In$_2$Ga$_3$P$_3$As$_2$ (R3m), biaxially strained by +1.5% in the (11$\bar{2}$0) plane
functional: hybrid DFT (HSE06)
computed E$_g$: 0.7 eV

B2 RuAl (Pm$\bar{3}$m)
functional: WC
computed E$_g$: 0.0 eV
measured: band gap 0 eV (metallic, no gap)

Zn6S5Te (Cm)
functional: hybrid DFT (HSE06)
computed E$_g$: 1.9 eV

BaCaCu$_2$Si$_2$ (P$\bar{3}$m1)
functional: DFT (r2SCAN)
computed E$_g$: 0.0 eV

KTlTe$_2$ (I4/mcm)
functional: DFT (LDA)
computed E$_g$: 0.0 eV

CdBr$_3$ (C2)
functional: hybrid DFT (HSE06)
computed E$_g$: 3.5 eV

YFI$_2$ (P6$_3$/mmc), biaxially strained by +1.5% in the (11$\bar{2}$0) plane
functional: DD-RSH-CAM
computed E$_g$: 4.5 eV

Y3ScS8 (P1)
functional: RS-DDH
computed E$_g$: 2.8 eV

cubic Cu4ErZn (No. 216), on the lattice of ScCu4Zn
functional: HISS
computed E$_g$: 0.0 eV

KLaTl$_2$I$_6$ (R3)
functional: DFT (PBEsol)
computed E$_g$: 2.7 eV

Na$_2$SiSeO$_6$ (R3), biaxially strained by +0.75% in the (11$\bar{2}$0) plane
functional: r²SCAN0
computed E$_g$: 6.5 eV

GaBNP (Pmc2$_1$), uniaxial [100] strain of -3.6%
functional: DFT (LDA)
computed E$_g$: 0.1 eV

HfTaNbC$_3$ (P3m1), biaxially strained by +1.2% in the (11$\bar{2}$0) plane
functional: vdW-DF
computed E$_g$: 0.0 eV

Cu$_2$ZnSiTe$_4$ (I$\bar{4}$)
functional: evGW0@r²SCAN
computed E$_g$: 1.1 eV
measured: Cu2ZnSiTe4 (stannite, I-42m): band gap 1.47 eV (300 K, direct)

LuZrTi$_4$Co$_6$ (I4/mmm)
functional: DFT (r2SCAN)
computed E$_g$: 0.0 eV

V$_3$Cr$_2$W$_7$ (Immm), biaxially strained by +3.6% in the (100) plane
functional: HSE12s
computed E$_g$: 0.0 eV

Sr2BeN2 (I4/mmm), on the lattice of Ca2BeN2
functional: hybrid DFT (HSE06)
computed E$_g$: 2.1 eV

Ga$_4$P$_3$As (R$\bar{3}$m)
functional: optB88-vdW
computed E$_g$: 0.0 eV
measured: GaP0.75As0.25 (alloy, F-43m): band gap 2.12 eV (300 K, indirect, single-crystal epitaxial film, optical measurement)

CdZn3Se2Te2 (Cm)
functional: hybrid DFT (HSE06)
computed E$_g$: 1.5 eV

Ta$_4$GaGeC$_2$ (P$\bar{6}$m2)
functional: SOGGA
computed E$_g$: 0.0 eV

Zr$_2$N$_2$O (C2/m)
functional: PBEsol0
computed E$_g$: 4.0 eV

VNi (Pm$\bar{3}$m)
functional: PBEsol+DMFT
computed E$_g$: 0.0 eV

monoclinic Br$_{4}$Cs$_{2}$I$_{2}$Th (C2/m, no. 12)
functional: hybrid DFT (HSE06)
computed E$_g$: 4.7 eV

KNaCu2Te2 (P-3m1)
functional: DFT (PBEsol)
computed E$_g$: 0.7 eV